Simulation summary

DFT (LDA) run on GaAlBi2 (P63mc) (remark: doubtful: it includes the strain energy of another functional's geometry) finished: enthalpy of formation = 0.24 eV per atom
PET-OMat-S (machine-learned potential) run on Y2Hf3N4 (P-3m1) finished: minimum optical phonon frequency ω_min at the Γ point (imaginary modes negative) = 62.03 1/cm
HISS run on RuCoNi2Si8 (R-3m), at 6 GPa finished: calculated energy band gap = 0.00 eV
SevenNet-l3i5 (machine-learned potential) run on ScCrIr6 (P4/mmm) finished: minimum optical phonon frequency ω_min at the Γ point (imaginary modes negative) = 84.71 1/cm
HISS+SOC run on TiPt3Cu2 (Cmmm) finished: average DOS within approximately ±0.2 eV of the Fermi level = 0.264 states/eV per atom
SevenNet-0 (machine-learned potential) run on Y2Pd12BiSb (I4/mmm) finished: mean atomic volume = 17.6 Å^3/atom
DFT (PBEsol) run on NaMnSi2O6 (C2/c), NM calculation finished: calculated energy band gap = 0.00 eV
SevenNet-l3i5 (machine-learned potential) run on Ru6Al5Ga3 (Pm) finished: mean atomic volume = 15.2 Å^3/atom
DFT (PBEsol) run on Co5SnAs2 (Immm) finished: average DOS within approximately ±0.2 eV of the Fermi level = 1.026 states/eV per atom, spin polarization near the Fermi level = -11.47 %, maximum spin magnetic moment on a single atom = 0.224 μB
DFT (PBEsol) run on Zn3HgSSe3 (Pm) finished: directional harmonic mean hole mass ⟨1/mh*⟩⁻¹ = 0.177 m₀, median energy of optical excitations = 4.736 eV
DFT (PBEsol) run on Pd3Ni3Ag2AuSn6 (R3), -2% equibiaxial strain in (10-10) finished: calculated energy band gap = 0.00 eV
PET-OMAD-S (machine-learned potential) run on AgCuAl2Se4 (Pmm2) finished: energy per atom referenced to the I-42m atomic arrangement = -1.045 meV/atom
DFT (LDA) run on Ca3Sc2O6 (I4/mmm) finished: effective mass of electrons = 1.47 m₀
EAM (force field) run on Ta4Au (I4/m) (remark: doubtful: it relaxed to a cell whose proportions differ from the given one's by over 8%) finished: minimum optical phonon frequency ω_min at the Γ point (imaginary modes negative) = 88.88 1/cm
DFT (PBEsol) run on Be2Zn3SSe4 (R3m) finished: effective mass of electrons = 0.15 m₀
r2SCAN+SOC run on C4H12I4N2 (P-1), under an applied pressure of 8 GPa finished: mean atomic volume = 11.1 Å^3/atom [expt.: C4H12I4N2 (P-1) at ambient pressure: volume = 14.74 Å³/atom (295 K, diffraction)]
PET-OMat-S (machine-learned potential) run on ScAgNiGa (P63mc) finished: enthalpy of formation = -0.40 eV per atom
r2SCAN+D3(BJ) run on ZrPt2Se6 (C2/m), -2.4% biaxial strain in the (001) plane finished: calculated energy band gap = 0.68 eV
DFT (r2SCAN) run on Mg2ScCd (I4/mmm) finished: average DOS within approximately ±0.2 eV of the Fermi level = 0.445 states/eV per atom
rVV10 run on C12H8O2S (C2/c), under an applied pressure of 1 GPa finished: effective mass of electrons = 3.17 m₀
DFT (PBEsol) run on Hg2Zn2S3Se (R3m), on the lattice of Cd2Zn2S3Se finished: calculated smallest valence-to-conduction band gap at the same k-point = 0.190 eV
DFT (r2SCAN) run on Ba3W2O9 (R-3m), under an applied pressure of 1.5 GPa finished: mean atomic volume = 14.1 Å^3/atom [expt.: Ba3W2O9 (R-3c) at ambient pressure: volume = 14.80 Å³/atom (diffraction)]
rev-vdW-DF2 run on Nb2VSe4Te2 (P3m1) finished: mean atomic volume = 23.6 Å^3/atom
DFT (PBEsol) run on Sr3Al2O6 (R-3c) (remark: without LO-TO splitting) finished: highest phonon wavenumber at q = 0 (without LO–TO splitting) = 891 1/cm